{"compound": "Y4As3Sb", "space_group": "Cmmm, #65", "method": "r2SCAN", "min. optical phonon freq. at Γ (imag. as negative) [cm⁻¹]": 86.80}
{"compound": "cobalt niobium oxide (Co3Nb2O8)", "space_group": "P-1, #2", "method": "SevenNet-l3i5 (machine-learned potential)", "volume per atom [Å³/atom]": 11.5}
{"compound": "spinel MgTi2O4", "system": "-1% uniaxial strain along [001]", "method": "r2SCAN", "crystal density [g cm⁻³]": 4.056, "average nearest-neighbor distance [Å]": 1.976, "shortest O–neighbor distance in the first coordination shell [Å]": 1.950, "maximum first-shell bond length around oxygen [Å]": 2.046, "mean transverse normal strain [%]": 0.381, "experiment": "unstrained MgTi2O4 (spinel, Fd-3m): density 4.05 g/cm³ (pycnometry)"}
{"compound": "Pb3SrO4", "space_group": "Cmmm", "method": "HISS", "calculated electronic band gap [eV]": 0.75}
{"compound": "Al3BP4", "space_group": "Cm, #8", "method": "PET-OMAD-S (machine-learned potential)", "vL (polycrystal) [km s⁻¹]": 8.020, "transverse wave speed cT in a polycrystalline solid [km s⁻¹]": 4.474, "Debye temperature from elastic constants [K]": 565.3}
{"compound": "scandium aluminum nitride (ScAl4N5)", "space_group": "I-4m2, #119", "system": "-1.5% uniaxial strain along [100]", "method": "r2SCAN", "calculated electronic band gap [eV]": 3.02, "experiment": "Sc0.20Al0.80N (wurtzite, P63mc): band gap 5.4 eV (film, optical absorption)"}
{"compound": "titanium gallium silicide (TiGaSi)", "space_group": "Cmcm, #63", "system": "at 12 GPa", "method": "HISS", "calculated electronic band gap [eV]": 0.00}
{"compound": "Ni-Au compound Ni7Au", "space_group": "Fm-3m, #225", "method": "MACE-MPA-0 (machine-learned potential)", "vL (polycrystal) [km s⁻¹]": 5.335, "transverse wave speed cT in a polycrystalline solid [km s⁻¹]": 2.812, "Debye temperature from elastic constants [K]": 410.9}
{"compound": "Sc-Ni-Cu compound ScNiCu", "space_group": "Imma, #74", "method": "r2SCAN+rVV10", "volume per atom [Å³/atom]": 13.9}
{"compound": "Ti-Ag compound Ti4Ag", "space_group": "I4/mmm, #139", "method": "PBEsol", "ρλ perpendicular to the c-axis [10⁻¹⁶ Ω m²]": 10.20, "ρλ along the c-axis [10⁻¹⁶ Ω m²]": 13.86, "Poisson's ratio from the Hill-averaged bulk and shear moduli": 0.330, "vL (polycrystal) [km s⁻¹]": 5.461, "transverse wave speed cT in a polycrystalline solid [km s⁻¹]": 2.749, "Debye temperature from elastic constants [K]": 360.0}
{"compound": "zirconium titanium silicide (ZrTiSi)", "space_group": "I4/mmm, #139", "system": "-1.2% biaxial strain in the (001) plane", "method": "PET-OMat-S (machine-learned potential)", "strain energy [meV atom⁻¹]": 4.190, "mean in-plane stress σ∥ (positive = tensile) [GPa]": -3.224}
{"compound": "Cd2I3Cl3", "space_group": "C2, #5", "system": "+3% biaxial strain in the (001) plane, other dimensions held", "method": "PBEsol", "remark": "without LO-TO splitting", "ω_max(Γ) [cm⁻¹]": 261}
{"compound": "C54-TiSi2", "method": "r2SCAN", "maximum first-shell bond length around titanium [Å]": 2.777}
{"compound": "TeSe2", "space_group": "C2, #5", "method": "rVV10", "remark": "doubtful: it relaxed to a cell whose proportions differ from the given one's by over 8%", "min. optical phonon freq. at Γ (imag. as negative) [cm⁻¹]": 99.58}
{"compound": "Ca2CdNSb", "space_group": "P4/mmm, #123", "method": "PET-MAD-S 1.6 (machine-learned potential)", "remark": "without LO-TO splitting", "ω_max(Γ) [cm⁻¹]": 462}
{"compound": "MnVCo6Al4", "space_group": "I4/mmm", "method": "r2SCAN", "remark": "doubtful", "crystal density [g cm⁻³]": 6.798, "average nearest-neighbor distance [Å]": 2.456, "lattice constant a [Å]": 4.002, "length of lattice vector c [Å]": 17.31, "mean nearest-neighbour (NN) distance of manganese for a coordination number of 8 [Å]": 2.453, "mean nearest-neighbour (NN) distance of vanadium for a coordination number of 8 [Å]": 2.453}
{"compound": "IrPt2", "space_group": "P-3m1", "method": "r2SCAN", "C13 [GPa]": 219.5, "C33 [GPa]": 490.9, "C44 [GPa]": 117.3, "Poisson's ratio from the Hill-averaged bulk and shear moduli": 0.344, "vL (polycrystal) [km s⁻¹]": 4.555, "transverse wave speed cT in a polycrystalline solid [km s⁻¹]": 2.222}
{"compound": "yttrium zirconium oxide (YZrO2)", "space_group": "P4/mmm, #123", "method": "MACE-MPA-0 (machine-learned potential)", "volume per atom [Å³/atom]": 13.5}
{"compound": "CsPd2H", "space_group": "Fd-3m", "method": "PBEsol0", "calculated electronic band gap [eV]": 2.35}
{"compound": "Ba-Au-Sn compound BaAu2Sn2", "space_group": "I4/mmm, #139", "system": "+3% shear strain between [110] and [001]", "method": "HSE06", "remark": "without LO-TO splitting", "ω_max(Γ) [cm⁻¹]": 135}
{"compound": "sodium lanthanum yttrium selenide (Na2LaYSe4)", "space_group": "P2/m, #10", "method": "r2SCAN", "E_f [eV/atom]": -2.00}
{"compound": "Ba-Ga compound Ba5Ga", "space_group": "P4/mmm, #123", "method": "PBEsol", "C33 [GPa]": 14.56, "C44 [GPa]": 8.71, "ħω_p (directional average) [eV]": 2.351, "Drude plasma frequency for light polarized in the basal plane [eV]": 2.486, "Drude ħω_p (c-axis component) [eV]": 2.054, "mean ρ0 × λ over crystal directions [10⁻¹⁶ Ω m²]": 23.36}
{"compound": "TaNb3AsP3", "space_group": "Pmm2, #25", "method": "PBEsol", "E_f [eV/atom]": -1.00}
{"compound": "NbAuAl", "space_group": "I4mm", "method": "MACE-MPA-0 (machine-learned potential)", "bulk modulus B [GPa]": 172}